Calculated properties

Crystal	Symmetry	System	Functional	Volume [Å³ per atom]	observed
Ta2CaO6	No. 62	-	HSE06	12.4	volume = 12.41 Å³/atom (diffraction)
La16MnPd31B32C16	I-42m	-	PBEsol	13.1	-
MoZrO5	No. 15	-	r2SCAN	16.5	-
GeTe2	No. 122	-	r2SCAN+rVV10	33.8	-
Mg2Cs3Cl7	No. 139	-	r2SCAN+rVV10	28.5	volume = 27.95 Å³/atom (diffraction)
BiCaO3	No. 14	-	HSE06	14.3	-
SrHg2Te3	Cc	-	r2SCAN+rVV10	34.2	-
α-AlF3	R-3c	-	r2SCAN	10.8	volume = 10.90 Å³/atom (diffraction)
Y3Fe2Ge7	C2/m	-	r2SCAN	18.6	-
Cr4GeS8	No. 216	-	r2SCAN	18.5	-
GaInZnO4	No. 160	-	r2SCAN	11.6	-
ZnCo2Si	No. 123	-	r2SCAN	10.9	-
CrIn24Si23O72	No. 5	-	r2SCAN	13.4	-
La2CaSe4	No. 122	-	r2SCAN	26.6	-
LiNbO3-type TiMgO3	-	-	r2SCAN+U	10.2	TiMgO3 (R-3): volume = 10.25 Å³/atom (diffraction)
Cu2CdGeTeS3	Cm	-	r2SCAN	21.8	-
Cd7Cu16Si9Se24S8	No. 8	no spin	r2SCANh	21.4	-
chalcopyrite SnMgAs2	-	-	HSE06	27.7	-
CdLiRbO2	No. 12	-	r2SCAN	15.7	-
Sc3WO7	C2	no spin	r2SCAN	11.3	-
ordered Cd0.25Zn0.75O	No. 156	-	HSE06	12.9	-
AgIr7Co24Sc16	No. 12	-	r2SCAN	14.5	-
Bi4As2Se3	P-3m1	-	r2SCAN	29.7	-
BaY2NiO5	Immm	-	r2SCAN+U	13.7	volume = 13.63 Å³/atom (diffraction)
B2 MoTa	-	-	r2SCAN+rVV10	16.5	-
Mn2FeGe5	P-4n2	-	r2SCAN	14.5	-
3R-TaSe2	-	-	r2SCAN+rVV10	22.3	TaSe2 (P63/mmc): volume = 21.58 Å³/atom (diffraction)
Lu2Se	P63/mmc	no spin	r2SCAN	25.7	-
Cd5Au3Sr2	No. 72	-	r2SCAN	25.2	-
Ba3Ge5	No. 63	-	r2SCAN	29.2	-
Ca7Zr4TiO16	Cm	-	r2SCAN	13.0	-
VTe2	No. 12	-	r2SCAN+rVV10	25.9	volume = 24.47 Å³/atom (diffraction)